Calculated properties

triclinic C10H12N2O8S2 in P-1
functional: HSE06+D3
volume: 10.3 Å³/atom
lab value: volume 10.53 Å³/atom (diffraction)